tetragonal HfNi₂Si₂ [#139]
functional: PBE
density of states within about 0.2 eV of the Fermi energy: 0.524 states/eV per atom

trigonal CdCu₃O₄ [#156]
functional: PW91
density of states within about 0.2 eV of the Fermi energy: 1.050 states/eV per atom
spin polarization near the Fermi level: -4.67 %
highest spin magnetic moment among all atomic sites: 0.084 μ_B

Si2CGe [Pmn21]
functional: PBE
density of states within about 0.2 eV of the Fermi energy: 0.130 states/eV per atom

cubic IrSn₂ [#225]
functional: PBEsol
density of states within about 0.2 eV of the Fermi energy: 0.437 states/eV per atom
average Fermi velocity: 7.581 10⁵ m/s

trigonal Ge₂SbGaTe₅ [#156], (0001)-plane biaxial strain: -1.5%
functional: rev-vdW-DF2
density of states within about 0.2 eV of the Fermi energy: 0.338 states/eV per atom
strain energy per atom: 2.964 meV per atom
avg. in-plane stress (+ = tension): -1.084 GPa

hexagonal Ag₃Cu₃Sn₂ [#187]
functional: PBEsol
density of states within about 0.2 eV of the Fermi energy: 0.263 states/eV per atom

TiNbAlC [P-6m2], +1% biaxial strain in the (0001) plane
functional: TPSS
density of states within about 0.2 eV of the Fermi energy: 0.348 states/eV per atom
strain energy per atom: 2.700 meV per atom
avg. in-plane stress (+ = tension): 3.357 GPa

Mn3RhN [Pm-3m]
functional: PBEsol
remark: doubtful: a missing or small moment may come from starting with too little spin, or none
density of states within about 0.2 eV of the Fermi energy: 1.270 states/eV per atom

Nb2Mo5 [Fmmm], +2% uniaxial strain along [100], other dimensions held
functional: PBEsol
density of states within about 0.2 eV of the Fermi energy: 0.536 states/eV per atom
strain energy per atom: 7.741 meV per atom
uniaxial tensile stress (negative in compression): 8.255 GPa

orthorhombic WTi₃Si₂Ge₂ [#25]
functional: r2SCAN
density of states within about 0.2 eV of the Fermi energy: 0.445 states/eV per atom

beta-iron monoboride [#62], AFM stacking of FM (010) layers
functional: r2SCAN
density of states within about 0.2 eV of the Fermi energy: 0.408 states/eV per atom
highest spin magnetic moment among all atomic sites: 1.727 μ_B
experiment: FeB (Pnma): ordered moment 1.1 μB (for Fe, 4 K, magnetisation)

monoclinic Pt₂Pb₇Sn [#8], (001)-plane biaxial strain: +1%
functional: PBEsol
remark: doubtful: the k-mesh, or the interpolation on it, may be too coarse
density of states within about 0.2 eV of the Fermi energy: 0.537 states/eV per atom

TlTaSe4 [P-6m2]
functional: r2SCAN+D3(BJ)
density of states within about 0.2 eV of the Fermi energy: 0.804 states/eV per atom

hexagonal ZrTiCrC [#187], at the lattice parameters of ZrTiMoC
functional: PBEsol
density of states within about 0.2 eV of the Fermi energy: 0.736 states/eV per atom
spin polarization near the Fermi level: 4.01 %
highest spin magnetic moment among all atomic sites: 2.553 μ_B

monoclinic Au₇Zn [#10], uniaxially strained by +1.5% along [010]
functional: TPSS
density of states within about 0.2 eV of the Fermi energy: 0.293 states/eV per atom

L11 NiCu [#166]
functional: LDA
remark: doubtful
density of states within about 0.2 eV of the Fermi energy: 0.828 states/eV per atom

cubic Mo₃Ni [#221]
functional: PBEsol
density of states within about 0.2 eV of the Fermi energy: 0.806 states/eV per atom
average Fermi velocity: 5.407 10⁵ m/s
Hill shear modulus: 86.12 GPa
polycrystalline Young's modulus (Hill): 232.9 GPa
elastic modulus C11: 313.4 GPa
elastic modulus C12: 237.5 GPa

hexagonal IrCoGe [#194]
functional: r2SCAN
density of states within about 0.2 eV of the Fermi energy: 0.635 states/eV per atom

orthorhombic GeSn₂C₂ [#44], at p = 0.5 GPa
functional: rev-vdW-DF2
remark: doubtful: the average over energy may be far from the value at the Fermi level itself, and can even change the other way
density of states within about 0.2 eV of the Fermi energy: 0.303 states/eV per atom

trigonal Ti₂HfCN₂ [#156]
functional: PBE
density of states within about 0.2 eV of the Fermi energy: 0.363 states/eV per atom

tetragonal dihafnium nitride (Hf₂N) [#136], (001)-plane biaxial strain: +1.5%
functional: PBE
density of states within about 0.2 eV of the Fermi energy: 0.410 states/eV per atom

cubic titanium (Ti) [#229], at p = 1.5 GPa
functional: LDA
density of states within about 0.2 eV of the Fermi energy: 2.236 states/eV per atom
average Fermi velocity: 3.046 10⁵ m/s

tetragonal HfWO₄ [#123]
functional: AM05
density of states within about 0.2 eV of the Fermi energy: 0.701 states/eV per atom

monoclinic WMoSi₄ [#12], (001)-plane biaxial strain: +0.75%
functional: PBEsol
density of states within about 0.2 eV of the Fermi energy: 0.094 states/eV per atom